## Mn7LaO12 in Im-3
PBEsol+DMFT at 600 K results
minimum of the magnetic-ion character at the VBM and at the CBM (DMFT, 0 if gapless or if the gap is set by a wide band): 0.0 %
site-averaged persistent magnetic moment μ_Mn in DMFT: 3.9 μ_B

## ThMnAl in Imma
DFT-r2SCAN results
crystallographic density Dx: 8.33 g/cm³
energy above the lowest-energy combination of other phases: -18 meV atom⁻¹
atomization energy per atom: 4.55 eV per atom
N(EF): 0.87 per eV per atom

## Zr3P in Cmcm
DFT-r2SCAN results
volume per atom: 20.0 Å3/atom

## TiFeSiO5 in Cc
DFT-PBEsol results
volume per atom: 11.3 Å3/atom

## HfMn2Sb in I4/mmm
DFT-r2SCAN results
net magnetic moment μ: 1.68 μ_B/atom

## Ti3Te4 in R-3m
r²SCAN+rVV10 results
volume per atom: 25.2 Å3/atom

## Ir9Sn5B4 in P-62m
DFT-PBE results
formation enthalpy: -0.24 eV per atom

## CaCsSb in P4/nmm
an optimally tuned hybrid (PBE-based, with a spin-orbit correction) results
calculated smallest vertical gap minus fundamental gap at the optimally tuned hybrid level: 0.12 eV

## Nb3Zr2Si4 in P4_12_12
DFT-r2SCAN results
crystallographic density Dx: 6.34 g/cm³
atomization energy per atom: 6.41 eV per atom
N(EF): 0.388 per eV per atom

## MgScSi in P4/nmm
DFT-r2SCAN results
crystallographic density Dx: 2.81 g/cm³
energy above the lowest-energy combination of other phases: 141 meV atom⁻¹
atomization energy per atom: 3.92 eV per atom
N(EF): 0.65 per eV per atom

## Sr2BaSiO5 in I4/mcm
DFT-r2SCAN results
crystallographic density Dx: 5.22 g/cm³
energy above the lowest-energy combination of other phases: 5 meV atom⁻¹
atomization energy per atom: 5.94 eV per atom

## Ca2K4As2Te in I4/mmm
an optimally tuned hybrid with spin-orbit coupling results
calculated band gap Eg: 2.70 eV

## RaThBr6 in P-1
r²SCAN+rVV10 results
net magnetic moment μ: 0.00 μ_B/atom

## InLaTe2 in R-3m
DFT-HSE06 results
calculated smallest valence-to-conduction band separation at the same k-point: 1.72 eV
crystallographic density Dx: 5.63 g/cm³
energy above the lowest-energy combination of other phases: 49 meV atom⁻¹

## Mn4SiO7TeBr2 in P2_1/m
r²SCAN+U+rVV10 results
crystallographic density Dx: 4.71 g/cm³
energy above the lowest-energy combination of other phases: -2 meV atom⁻¹

## Co2KO3 in Cc, transition: Curie
r²SCAN+U+rVV10 fit to orders results
θCW (fit to energies of magnetic configurations): -695 K

## V2ScNiO8 in P-1
r²SCAN+U results
crystallographic density Dx: 3.83 g/cm³

## VCsOF3 in P4mm
r²SCAN+rVV10 results
net magnetic moment μ: 0.00 μ_B/atom

## ThBi2O4Se in P4/mmm
DFT-r2SCAN results
net magnetic moment μ: 0.00 μ_B/atom

## Ag3F2 in C2/m
DFT-HSE06 results
calculated band gap Eg: 2.88 eV

## LaReO2N in Pnma
DFT-r2SCAN results
formation enthalpy: -1.95 eV per atom

## Th(BH4)4 in I422
r²SCAN+rVV10 results
formation enthalpy: -0.25 eV per atom

## TcBa2NaH6 in Fm-3m
DFT-r2SCAN results
volume per atom: 13.6 Å3/atom

## NiLi6N3 in P2
DFT-r2SCAN results
largest atomic magnetic moment: 1.10 μ_B
magnetisation μ0M: 0.00 T
ferromagnetic stabilization energy relative to the lowest competing magnetic order: -1 meV per magnetic atom

## NaBaSb in F-43m
DFT-HSE06 results
calculated band gap Eg: 1.84 eV

## GaAgB4S8 in C2
DFT-r2SCAN results
crystallographic density Dx: 3.49 g/cm³
atomization energy per atom: 4.28 eV per atom

## beta-nickel monosulfide
DFT-PBE results
volume per atom: 13.9 Å3/atom
experiment: volume 14.02 Å³/atom (diffraction)

## Co2La4O9 in C2
r²SCAN+U results
largest atomic magnetic moment: 2.88 μ_B
magnetisation μ0M: 0.00 T

## chromium(II) orthosilicate in Fddd
r²SCAN+U results
crystallographic density Dx: 4.23 g/cm³
energy above the lowest-energy combination of other phases: 90 meV atom⁻¹

## beta′-MoO3 in P21/c
r²SCAN+U results
crystallographic density Dx: 4.47 g/cm³
experiment: MoO3 (Pnma): density 4.696 g/cm³ (299 K)

## Nb7B4C4 in Immm
DFT-PBE results
volume per atom: 11.0 Å3/atom
experiment: volume 10.91 Å³/atom (diffraction)

## ZrNb3 in P4/mmm
DFT-r2SCAN results
crystallographic density Dx: 7.95 g/cm³
energy above the lowest-energy combination of other phases: 36 meV atom⁻¹
atomization energy per atom: 6.21 eV per atom
N(EF): 1.56 per eV per atom